Computed values

- Au4SnSb (space group P4mm): LDA volume 19.8 Å³/atom
- monoclinic Cu9Zn2 (space group C2/m): r2SCAN volume 11.8 Å³/atom
- tetragonal PbSnS3 (space group P4/mbm): PBEsol volume 23.3 Å³/atom
- tetragonal W6PtRh (space group P4/mmm), external pressure of 3 GPa: MACE-MPA-0 (machine-learned potential) volume 15.4 Å³/atom
- In (space group Im-3m): SCAN volume 26.1 Å³/atom; vs experiment: In (I4/mmm): volume = 26.14 Å³/atom (diffraction)
- orthorhombic Eu2MgZnAl6 (space group C222), biaxially strained by -1.5% in the (100) plane: r2SCAN volume 20.9 Å³/atom
- monoclinic Y5Nb2O12 (space group C2/m), biaxially strained by +1% in the (001) plane: MACE-MPA-0 (machine-learned potential) volume 13.9 Å³/atom
- PbCa2CuSi2O8 (space group P-3m1): PBEsol volume 12.0 Å³/atom
- monoclinic Sn3Zn4SeTe6 (space group C2/m): PET-OMat-S (machine-learned potential) volume 27.7 Å³/atom
- fcc palladium: r2SCAN volume 15.0 Å³/atom; vs experiment: volume = 14.75 Å³/atom (diffraction)
- BaRu2Ge2 (space group Fddd), +3% biaxial strain in the (010) plane: r2SCAN volume 22.4 Å³/atom
- tetragonal YSc2Pd3 (space group P4/mmm), external pressure of 5 GPa: r2SCAN volume 18.3 Å³/atom